Simulation summary

Task: estimate the DFT-PBE result for ordered Zr₀.₂₅Ti₀.₇₅Si in Pm, no. 6.
Answer: V/N 15.7 Å3/atom

Q: What does DFT-PBEsol give for L10 CuNi in P4/mmm (+3% uniaxial strain along [100]) (remark: doubtful)?
A: The DOS near EF (about ±0.2 eV) is 1.194 states/eV per atom.

Q: What does DFT-PBEsol give for Hf3TiO8 in Immm (+2.25% biaxial strain in the (001) plane, other dimensions held) (remark: doubtful)?
A: The electron band mass is 1.48 mₑ.

Q: What does DFT-PBEsol give for SnHf₅N₆ in C2/m, no. 12 (biaxially strained by +2.4% in the (010) plane)?
A: The lattice parameter a is 5.765 Å, the unit-cell edge length b is 9.515 Å, the cell length c is 5.769 Å, the calculated density is 12.18 g/cm^3, the average nearest-neighbor distance ⟨dNN⟩ is 2.237 Å and the distance from hafnium to the closest atom in its first coordination shell is 2.193 Å.

Task: estimate the PBE+D4 result for SbSBr in Pnma (+1.5% biaxial strain in the (001) plane).
Answer: calculated energy gap 1.55 eV
Experimentally, unstrained SbSBr (Pnma) has a band gap of 2.22 eV.

Task: estimate the AM05 result for Al₂Ti₃La₃C₂ in P4mm, no. 99.
Answer: DOS near EF (about ±0.2 eV) 0.780 states/eV per atom

Q: What does DFT-PBE give for Pt₂ZrLi in Fm-3m, no. 225 (under 6 GPa pressure)?
A: The DOS near EF (about ±0.2 eV) is 0.464 states/eV per atom and the mean magnitude of the group velocity on the Fermi surface is 7.590 10⁵ m/s.

Q: What does DFT-PBEsol give for ordered In₀.₆Ga₀.₄Sb in R3m, no. 160 (biaxially strained by +1.5% in the (0001) plane)?
A: The E_strain is 4.000 meV per atom and the mean biaxial stress (tension positive) is 1.316 GPa.

Task: estimate the DFT-PBE result for MgPb₂S₂Se in P3m1, no. 156.
Answer: electron band mass 0.27 mₑ

Q: What does DFT (LDA) give for a sheet of HfZrSnSe6 (+4.5% biaxial strain in its plane)?
A: The electron affinity (EA) is 5.70 eV.

Q: What does PET-OMat-S (machine-learned potential) give for Nb₂Zr₄C₃N₃ in P-3m1, no. 164 (under uniaxial strain of +2.4% in the [11-20] direction)?
A: The V/N is 12.2 Å3/atom.

Q: What does DFT-PBEsol give for CdB₂HfO₆ in R-3, no. 148 (under 6 GPa pressure)?
A: The relative volume variation is -3.939 %.